Computed values

Q: What does DFT (PBE) give for Sr2Sc2B4O11 (P-1)?
A: The cell volume per atom is 11.9 Å^3/atom.
As measured, it has a volume of 11.60 Å³/atom (diffraction).

Task: estimate the r²SCAN+U result for Cs3NiO4 (No. 121).
Answer: cell volume per atom 24.0 Å^3/atom